DFT results

Crystal	Symmetry	Case	measured	Theory	Result
CuAl	#221	on the lattice of NiAl	unstrained CuAl (body-centred orthorhombic): Young's modulus 138 GPa	DFT (r2SCAN)	density of states within about 0.2 eV of the Fermi level 0.254 states/eV per atom; mean Fermi velocity 8.973 10⁵ m/s; shear modulus (Hill average) 34.58 GPa; Young's modulus (Hill average) 98.12 GPa; elastic constant C12 199.8 GPa; elastic constant C44 105.8 GPa
BeO	P42/mnm	-3% uniaxial strain along [100]	-	Tersoff (force field)	energy relative to the unstrained cell 8.373 meV/atom; uniaxial stress, positive in tension -11.11 GPa
ordered Tl2Se2.5Te0.5	#87	at 0.5 GPa	-	DFT (r2SCAN)	volume 28 Å³ per atom
LiSbSe2	R-3m	on the lattice of InSbSe2	-	PET-OMat-S (machine-learned potential)	bulk modulus 16 GPa
K5H4Br	#166	-	-	DFT-LDA	theoretical smallest direct gap 3.257 eV
Cs3TeO4F	#140	-	-	DFT (r2SCAN)	mean electron effective mass 0.64 electron masses
AuSi4P2	#12	-	-	DFT (r2SCAN)	theoretical band gap 0.0 eV
C6H11Cl3O2	P21/c	-	volume 11.32 Å³/atom (223 K, diffraction)	r2SCAN+D3(BJ)	volume 10 Å³ per atom